Computed values

Compound & Space group & Functional & Atomic volume [Å³ per atom] & lab value \\
\hline
hexagonal GaAlO$_{3}$ & P6$_{3}$/mmc & MACE-MPA-0 (machine-learned potential) & 10.1 & - \\
B11 CuTi & - & EAM (force field) & 14.8 & volume 14.22 Å³/atom (diffraction) \\
CdH2 & Fm-3m & PET-OMat-S (machine-learned potential) & 11.0 & - \\
monoclinic Pt$_{2}$NiCoHf$_{2}$Si$_{4}$ & Cm & PET-OMat-S (machine-learned potential) & 14.7 & - \\
ferrite (iron) & - & GGA-PBE & 11.5 & volume 11.77 Å³/atom (300 K, diffraction) \\
hexagonal VTaN$_{2}$ & P-6 & MACE-MPA-0 (machine-learned potential) & 10.5 & - \\
triclinic Mg$_{2}$AgLi$_{3}$C$_{4}$O$_{12}$ & P1 & GGA-PBEsol & 9.8 & - \\
rhombohedral CoNiSi$_{4}$ & R-3m & SevenNet-l3i5 (machine-learned potential) & 13.0 & - \\
Pt & Fm-3m & GGA-PBEsol & 15.0 & volume 15.09 Å³/atom (diffraction) \\
rhombohedral lithium bismuthate & R-3c & AM05 & 12.1 & - \\
rock-salt niobium monocarbide & Fm-3m & GGA-PBEsol & 11.0 & volume 11.16 Å³/atom (diffraction) \\
monoclinic ordered Si$_{1.5}$Ge$_{1.5}$N$_{4}$ & C2 & GGA-PBEsol & 10.4 & - \\